Computed values

AlMnSi (I4mm) / r2SCAN / atomic volume 11.9 Å³ per atom
Ir7W (Fm-3m) / HSE06 / atomic volume 14.1 Å³ per atom
CaMgPtGaO6 (R3) / r2SCAN / atomic volume 10.9 Å³ per atom
alpha-GeTe (R3m) / HSE06 / atomic volume 27.6 Å³ per atom; vs measured: GeTe (Fm-3m): volume 27.27 Å³/atom (diffraction)
Pb2Fe (I4/mcm) / HISS (remark: doubtful) / atomic volume 23.8 Å³ per atom
HgMg2Ge (Fm-3m) / PBEsol / atomic volume 19.7 Å³ per atom
TiBaLi2O4 (I-42m), +0.75% uniaxial strain along [001] / PET-OMAD-S (machine-learned potential) / atomic volume 13.1 Å³ per atom
GaBAs2 (P3m1), -1.2% biaxial strain in the (0001) plane / TM / atomic volume 17.4 Å³ per atom